Calculated properties

Q: What does HSE06@PBE give for a sheet of WMoS4 (C2/m) (3 layers)?
A: The computed Eg (direct) is 2.067 eV.
Experimentally, bulk Mo0.5W0.5S2 (alloy, P63/mmc) has a smallest direct gap of 1.86 eV (300 K, A exciton transition energy, exciton binding not added).

Q: What does r2SCAN meta-GGA give for the Ga2 S1 Se1(100) surface (#31) (9.3 Å thick film)?
A: The computed Eg (direct) is 1.774 eV.

Task: estimate the DFT (PBEsol) result for the hexagonal zinc telluride(11-20) surface (#186) (6.5 Å thick film).
Answer: computed Eg (direct) 2.133 eV
Experiment gives ZnTe (P63mc) an optical gap of 3.13 eV (nanostructure, 1.5 nm, (11-20) face, UV-Vis absorption).

Q: What does DFT (PBE) give for the (001) surface of alpha-cristobalite SiO2 (P41212) (7.1 Å film)?
A: The computed Eg (direct) is 3.553 eV.
When bulk SiO2 (P42/mnm) is measured, the optical gap is 8.75 eV (single crystal, 290 K, optical absorption threshold).